First-principles data

r2SCAN meta-GGA run on ZnWTeO6 (P2_12_12, no. 18) finished: bulk modulus = 63 GPa
r2SCAN meta-GGA run on potassium mercury oxide K2HgO2 (I4/mmm, no. 139) finished: bulk modulus = 34 GPa
r2SCAN meta-GGA run on EuB8O7N4 (P1, no. 1) finished: bulk modulus = 77 GPa
r2SCAN meta-GGA run on barium lutetium oxide Ba3Lu4O9 (R32, no. 155) finished: bulk modulus = 118 GPa
DFT (PBE) run on TaPt intermetallic (P4/mmm, no. 123) finished: bulk modulus = 248 GPa
r2SCAN+rVV10 run on CaSi2P2F2 (P3m1) finished: bulk modulus = 48 GPa
r2SCAN+rVV10 run on SrHgSn intermetallic (P6_3/mmc, no. 194) finished: bulk modulus = 42 GPa
r2SCAN meta-GGA run on lanthanum vanadium oxide LaVO4 (I4_1/a, no. 88), NM calculation finished: bulk modulus = 135 GPa; vs experiment: LaVO4 (P21/c): bulk modulus 99 GPa (equation of state)
r2SCAN+rVV10 run on Tl3PbXeF5 (P4/nmm, no. 129) finished: bulk modulus = 16 GPa
r2SCAN meta-GGA run on NiCu2 intermetallic (Immm, no. 71) finished: bulk modulus = 186 GPa
r2SCAN meta-GGA run on Ti2CdB2 (P-6m2) finished: bulk modulus = 144 GPa
r2SCAN meta-GGA run on CoBe3 intermetallic (P3m1, no. 156) finished: bulk modulus = 155 GPa
r2SCAN meta-GGA run on lanthanum cobalt nickel silicide LaCoNiSi2 (I-4m2, no. 119) finished: bulk modulus = 121 GPa
DFT (PBE) run on lutetium iridium beryllium silicide LuIrBeSi2 (I-4m2, no. 119) finished: bulk modulus = 146 GPa
r2SCAN+U run on copper nickel chromium oxide Cu2NiCrO4 (P2/m, no. 10) finished: bulk modulus = 162 GPa
r2SCAN meta-GGA run on lanthanum technetium silicide LaTc3Si2 (P6/mmm, no. 191) finished: bulk modulus = 167 GPa
r2SCAN+rVV10 run on cesium lithium scandium chloride Cs2LiScCl6 (P-3m1, no. 164) finished: bulk modulus = 19 GPa
r2SCAN+rVV10 run on Eu2AgAlSn2 intermetallic (P3m1, no. 156) finished: bulk modulus = 52 GPa
r2SCAN meta-GGA run on YGeB (I4_1md, no. 109) finished: bulk modulus = 119 GPa
r2SCAN meta-GGA run on W4NiB4H (Immm, no. 71) finished: bulk modulus = 333 GPa
r2SCAN+rVV10 run on chromium tin tantalum oxide CrSn2TaO6 (R3, no. 146) finished: bulk modulus = 40 GPa
r2SCAN+rVV10 run on BaPdSi2O6 (I4/mmm, no. 139) finished: bulk modulus = 88 GPa
r2SCAN+rVV10 run on open-framework Si (Si24) finished: bulk modulus = 86 GPa; vs experiment: bulk modulus 91 GPa (powder, synchrotron X-ray diffraction in a diamond anvil cell)
r2SCAN meta-GGA run on MAX-phase Cr2GaN finished: bulk modulus = 152 GPa